First-principles data

| compound | symmetry | system | method | remark | result | expt. |
|---|---|---|---|---|---|---|
| EuFe2As2 | I4/mmm | - | GGA-PBEsol | - | calculated bandgap energy 0.00 eV | band gap = 0 eV (tetragonal ThCr2Si2-type, metallic, no gap) |
| GeSi4C | No. 156 | - | r²SCAN | - | ΔHf 0.35 eV/atom | - |
| Cu2ZrP2 | No. 164 | - | GGA-PBEsol | - | cell volume per atom 15.0 Å³ per atom | - |
| α-SnSe | Pnma | - | rVV10 | - | density ρ 5.703 g/cm^3; mean NN distance 2.816 Å; lattice constant a 11.86 Å; b-axis length 4.249 Å; c 4.568 Å; mean bond length between the Se site and its 3 nearest neighbours 2.838 Å | density = 6.179 g/cm³, a = 11.53 Å (low-temperature orthorhombic, Pnma setting, powder XRD, on the paper's own axes) |
| MnZn3 | No. 123 | +1.6% isotropic strain within the (001) plane | GGA-PBEsol | - | strain perpendicular to the (001) plane -1.752 % | - |
| Sn7PbO8 | No. 8 | - | DFT-LDA | doubtful: it relaxed to a cell whose proportions differ from the given one's by over 8% | electron effective mass 0.30 mₑ | - |
| PbTiN2 | R-3m | at 4 GPa | DFT-LDA | - | cell volume per atom 12.1 Å³ per atom | - |
| zinc-blende SnC | - | - | r²SCAN | - | bulk modulus 136 GPa | - |
| Al4P2AsSb | Pmm2 | +1.5% uniaxial strain along [001] | SevenNet-0 (machine-learned potential) | - | energy relative to the unstrained structure 1.090 meV per atom; σ (uniaxial, tension positive) 1.011 GPa | - |
| Au3Sn2Sb2 | No. 8 | - | GGA-PBEsol | - | first-shell ⟨d⟩ at the Au site 2.945 Å | - |
| Ga3NAs2 | No. 156 | - | GGA-PBEsol | - | mean density of states in a window of roughly ±0.2 eV centred on EF 0.097 states/eV per atom | - |
| ScAlN2 | No. 123 | [100], [001] shear strain component = +4.5% | HSE | - | calculated bandgap energy 1.68 eV | - |
| LuCuSn | No. 186 | - | GGA-PBE | - | ΔHf -0.51 eV/atom | - |
| Mg2ZnCl6 | No. 12 | - | PBE+D3(BJ) | - | lattice constant a 6.221 Å; b-axis length 10.78 Å; c 6.203 Å; density ρ 2.768 g/cm^3; mean NN distance 2.480 Å; angle β between the conventional lattice vectors a and c 109.5 degrees | - |
| 3R-CuInO2 | - | - | DFT-LDA | - | cell volume per atom 13.4 Å³ per atom | volume = 13.60 Å³/atom (diffraction) |
| BiSb3SeTe5 | R3m | +1.5% uniaxial strain along [001] | PBE+D3(BJ) | - | c 60.05 Å; density ρ 6.859 g/cm^3; mean NN distance 3.008 Å; minimum first-shell distance around Bi 3.042 Å; largest Bi–ligand distance in the first coordination shell 3.251 Å | - |
| Ga5AlP5As | Cm | - | r²SCAN | - | calculated direct band gap 1.255 eV | - |
| Au3Ag2In2Sb3 | No. 6 | - | r²SCAN | - | first-shell ⟨d⟩ at the Sb site 3.218 Å | - |
| Nb3V3S8 | Pm | +2.4% biaxial strain in the (100) plane, other dimensions held | MACE-MPA-0 (machine-learned potential) | - | energy relative to the unstrained structure 11.39 meV per atom; mean in-plane stress σ∥ (positive = tensile) 3.867 GPa | - |
| CaF2-type PtAl2 | - | - | GGA-PBEsol | - | lowest optical-branch frequency at the BZ center (negative for an imaginary mode) 239.5 cm⁻¹ | - |
| Cd2GeSiO6 | R3 | +2.4% uniaxial strain along [0001], other dimensions held | PET-OMat-S (machine-learned potential) | - | energy relative to the unstrained structure 4.177 meV per atom; σ (uniaxial, tension positive) 4.816 GPa | - |
| Sn2GeC2 | No. 44 | - | PET-OMAD-S (machine-learned potential) | - | lowest optical-branch frequency at the BZ center (negative for an imaginary mode) -285.1 cm⁻¹ | - |
| Ru2CoNi | No. 156 | - | GGA-PBEsol | - | cell volume per atom 12.1 Å³ per atom | - |
| beta-SiC | - | +3% isotropic strain within the (111) plane | GGA-PBE | - | lattice constant a 4.458 Å; density ρ 3.009 g/cm^3; mean NN distance 1.899 Å; minimum first-shell distance around C 1.899 Å; largest C–ligand distance in the first coordination shell 1.941 Å; strain perpendicular to the (111) plane -0.555 % | unstrained SiC (β, cubic, F-43m): a = 4.36 Å (300 K), density = 3.21 g/cm³ (theoretical) |